Simulation summary

Task: estimate the r2SCAN+rVV10 result for C16H12FeN6S4 in P2_1/c (remark: without LO-TO splitting).
Answer: ω_max(Γ) 3293 cm⁻¹

Task: estimate the r2SCAN+U result for Ba2MnGe2O7 in P-42_1m (remark: without LO-TO splitting).
Answer: ω_max(Γ) 843 cm⁻¹

Q: What does r2SCAN+U give for CaMnO3 (calcium manganate) in Pnma (remark: without LO-TO splitting)?
A: The ω_max(Γ) is 764 cm⁻¹.

Q: What does r2SCAN+U give for spiroffite (Mn2Te3O8) (remark: without LO-TO splitting)?
A: The ω_max(Γ) is 755 cm⁻¹.

Q: What does r2SCAN give for Bi2Te2O7 in C2/m (remark: has imaginary modes; without LO-TO splitting)?
A: The ω_max(Γ) is 713 cm⁻¹.

Q: What does r2SCAN+rVV10 give for C16H24Mn2N2O10 in P-1 (remark: without LO-TO splitting)?
A: The ω_max(Γ) is 3169 cm⁻¹.

Task: estimate the r2SCAN result for CaAuF5 in P-1 (remark: without LO-TO splitting).
Answer: ω_max(Γ) 604 cm⁻¹

Q: What does r2SCAN give for Sr3MoO6 in C2/m (remark: without LO-TO splitting)?
A: The ω_max(Γ) is 779 cm⁻¹.

Task: estimate the r2SCAN result for NaNb3Cl8 in R-3m (remark: has imaginary modes; without LO-TO splitting).
Answer: ω_max(Γ) 373 cm⁻¹

Q: What does r2SCAN+U give for Cs2KTiF6 in Immm (remark: without LO-TO splitting)?
A: The ω_max(Γ) is 516 cm⁻¹.

Q: What does r2SCAN+rVV10 give for Nb3Te4 in P63/m (remark: without LO-TO splitting)?
A: The ω_max(Γ) is 246 cm⁻¹.

Task: estimate the r2SCAN result for Al2Mo3O12 in Pbcn (remark: without LO-TO splitting).
Answer: ω_max(Γ) 1042 cm⁻¹

Task: estimate the r2SCAN result for Cu3Zn(OH)6Cl2 in R-3m (remark: without LO-TO splitting).
Answer: ω_max(Γ) 3503 cm⁻¹

Task: estimate the r2SCAN result for Ta6Co16Si7 in Fm-3m (remark: without LO-TO splitting).
Answer: ω_max(Γ) 492 cm⁻¹

Task: estimate the r2SCAN+rVV10 result for Bi2S3 (bismuth(III) sulfide) in C2/m (remark: without LO-TO splitting).
Answer: ω_max(Γ) 292 cm⁻¹

In the lab, Ba2CdWO6 (Fm-3m) shows a highest zone-centre phonon of 845 cm⁻¹ (powder, Raman).
Task: estimate the r2SCAN result for Ba2CdWO6 in C2/m (remark: without LO-TO splitting).
Answer: ω_max(Γ) 831 cm⁻¹

Task: estimate the r2SCAN+U+rVV10 result for VW2Se2S4 in P3m1 (remark: without LO-TO splitting).
Answer: ω_max(Γ) 434 cm⁻¹

Task: estimate the r2SCAN result for BaCu2(TeO3)2Cl2 in P2_1 (remark: without LO-TO splitting).
Answer: ω_max(Γ) 743 cm⁻¹

Q: What does r2SCAN give for CaAuO2 in C2/m (remark: without LO-TO splitting)?
A: The ω_max(Γ) is 585 cm⁻¹.

Task: estimate the r2SCAN+U result for CsNiPO4·6H2O in F-43m (remark: has imaginary modes; without LO-TO splitting).
Answer: ω_max(Γ) 3321 cm⁻¹

Q: What does r2SCAN give for Ca(BF4)2 in C2/m (remark: without LO-TO splitting)?
A: The ω_max(Γ) is 1183 cm⁻¹.

Q: What does r2SCAN give for Pd7Ge in Fm-3m (remark: has imaginary modes; without LO-TO splitting)?
A: The ω_max(Γ) is 240 cm⁻¹.

Task: estimate the r2SCAN result for Ag6RhF12 in R-3 (remark: without LO-TO splitting).
Answer: ω_max(Γ) 518 cm⁻¹

Q: What does r2SCAN give for Sc6VO12 in R-3 (remark: has imaginary modes; without LO-TO splitting)?
A: The ω_max(Γ) is 720 cm⁻¹.